1. Zr2CuSb3 (P21/m): r2SCAN+rVV10 shear modulus G 48 GPa, Young's modulus 122 GPa
2. Ba₄Al₂Te₂S₅ (P4/mbm): r2SCAN meta-GGA average volume per atom 28.8 Å³ per atom
3. cobalt sulfoantimonide (P2₁3), (100) face, spin-unpolarized: r2SCAN+rVV10 IP 5.01 eV
4. ordered Mg₀.₁₂₅Cd₀.₈₇₅O (P3m1), Sb atom occupying a Mg lattice site: the study of a defect in HSE06 (with r2SCAN's lattice and size correction) deepest defect level from the nearest band edge (HSE06) 0.36 eV
5. HfTa₂N (P4/nmm), compare: mixture: LDA against the same mixture relaxed again LDA energy relative to the mixture of competing phases 39 meV/atom
6. orthorhombic molybdic anhydride: HSE06 hybrid DFT computed minimum direct band gap 4.27 eV [observed: MoO3 (orthorhombic alpha-MoO3, Pnma): smallest direct gap 3.2 eV (nanostructure, diffuse reflectance spectroscopy)]
7. ordered Cd₀.₅Zn₀.₅Se (P-4m2): HSEsol heat of formation -0.78 eV/atom
8. ThTa2O7 (C2/m): G0W0 with the Bethe-Salpeter equation (from r2SCAN) computed Eg^opt (G0W0+BSE) 4.18 eV, lowest direct exciton energy (G0W0+BSE) 4.18 eV, computed Eb of the optical-gap exciton 0.41 eV
9. indium antimonate (Cmmm): HSE06 hybrid DFT computed minimum direct band gap 2.52 eV, computed SOC-corrected band gap 2.53 eV
10. thorium(IV) silicate (P2₁/c): r2SCAN+rVV10 volumetric mass density 7.28 g cm⁻³, energy relative to competing phases -16 meV/atom, cohesive energy (E_coh) 7.43 eV/atom [observed: density 7.1 g/cm³ (huttonite)]
11. Cu₂HgSnSeS₃ (Cm), (20-1) face: r2SCAN meta-GGA surface energy γ 0.42 J/m^2
12. Rb₂Sn₃O₇ (P-1): r2SCAN meta-GGA shear modulus G 21 GPa, Young's modulus 58 GPa
13. Mn3Sn2 (Pnma), (102) surface: r2SCAN meta-GGA work function Φ 4.39 eV
14. Pb₁₅Zr₁₆RuO₄₈ (P1): r2SCAN meta-GGA (remark: the magnetic order is undecided) total magnetic moment per atom 0.03 μ_B/atom
15. ScHfSi₂ (Amm2), (001) face: the study of adsorption in HSE06 (starting from r2SCAN's structures) hybrid-DFT (HSE06) adsorption energy for *O -1.56 eV
16. Cu₂Ge₃O₈ (C2/m): r2SCAN+U volumetric mass density 5.87 g cm⁻³, energy relative to competing phases 61 meV/atom